Simulation summary

compound, symmetry, case, experiment, theory, remark, result
GeBi2SeTe3, -, two-dimensional (2D) nanosheet, -, DFT-HSE06, doubtful, ionization energy 6.27 eV
Ni5Ge2Si3, P4/mmm, -, -, DFT-PBEsol, -, volume 11.7 Å³ per atom
MnFe2Au, "Pmm2, #25", -, -, DFT-PBE, not the ground state, volume 13.9 Å³ per atom
WMoCo6, "P-6m2, #187", under 2.5 GPa, -, EAM (force field), -, volume 12.0 Å³ per atom
Lu2Zn17, "R-3m, #166", -, "a = 8.922, c = 13.102 Å (diffraction structure determination)", DFT-PBE, -, density 8.034 g/cm³; mean distance to the nearest neighbour 2.619 Å; lattice constant a 8.932 Å; lattice constant c 13.12 Å; mean distance from the Lu site to its 19 nearest neighbours 3.261 Å
SbO2, P42/mnm, -, SbO2 (phase not stated): optical gap 2.95 eV (UV spectroscopy), DFT-HSE06, -, theoretical band gap 0.00 eV
GeBiSbTe4, -, "two-dimensional (2D) nanosheet, biaxial in-plane strain ε = -1%", -, DFT-HSE06, doubtful: it includes the strain energy of another functional's geometry, energy relative to the unstrained cell -1.947 meV/atom
FeTaP2I2, "P-6m2, #187", +1.6% (0001) biaxial strain, -, DFT (LDA), -, theoretical band gap 0.00 eV
Ca2Pb3SnSb2, P-4m2, +2.25% shear strain between [110] and [001], -, DFT-PBE, -, density of states within about 0.2 eV of the Fermi level 0.565 states/eV per atom; energy relative to the unstrained cell 0.393 meV/atom; shear stress 0.259 GPa
Hf2Pt2S7Se, "Cm, #8", -, -, DFT-PBEsol, -, hole mass (harmonic mean over directions) 0.501 m_e
GeSi2O6, "C2, #5", uniaxially strained by -1% along [001], -, rigid-ion Morse (force field), -, volume 13.6 Å³ per atom
MnFe2CoNi8, "Pmm2, #25", +1.6% (010) biaxial strain, -, DFT-PBE, -, magnetic moment 1.31 μB per atom
Zr2InC MAX phase, -, -, "density 7.1 g/cm³, a = 3.34, c = 14.91 Å (MAX phase)", DFT-PBEsol, -, density 7.158 g/cm³; mean distance to the nearest neighbour 2.501 Å; lattice constant a 3.331 Å; lattice constant c 14.93 Å; mean distance from the Zr site to its 3 nearest neighbours 2.283 Å
GaAlO3, "Cm, #8", -3% (010) biaxial strain, -, MACE-MPA-0 (machine-learned potential), -, volume 9.9 Å³ per atom
NiCoSi2, P4/mmm, on the lattice of RuCoSi2, -, BLYP, -, density of states within about 0.2 eV of the Fermi level 0.607 states/eV per atom; mean Fermi velocity 3.991 10⁵ m/s
NiW2, "Fm-3m, #225", -, -, SevenNet-0 (machine-learned potential), -, formation energy 0.54 eV per atom
Hf3TaSi8, "C222, #21", -, -, PET-OMat-S (machine-learned potential), -, bulk modulus 146 GPa
TeO3, "R-3c, #167", -4.5% (0001) biaxial strain, -, HSE06@PBE, -, theoretical smallest direct gap 2.715 eV
TaTiCo6, "P-6m2, #187", -, -, DFT-PBE, doubtful: it includes the strain energy of another functional's geometry, formation energy -0.18 eV per atom
V8CrAu2Al, "Pmmm, #47", -, -, DFT-PBE, -, formation energy -0.07 eV per atom
Hg3S2Se, "Imm2, #44", -, -, r2SCAN+D3(BJ), without LO-TO splitting, highest zone-center phonon 276 cm⁻¹
TiTaRu4, "F-43m, #216", cell parameters taken from TiTaNi4, -, WC, -, density of states within about 0.2 eV of the Fermi level 0.996 states/eV per atom
SrCaNi4As4, "C2/m, #12", uniaxially strained by +1% along [100], -, DFT-PBEsol, -, "density of states within about 0.2 eV of the Fermi level 0.521 states/eV per atom; energy relative to the unstrained cell 0.542 meV/atom; uniaxial stress, positive in tension 0.992 GPa"
KHgCl3, Pm-3m, -, -, DFT-r2SCAN, -, theoretical band gap 0.00 eV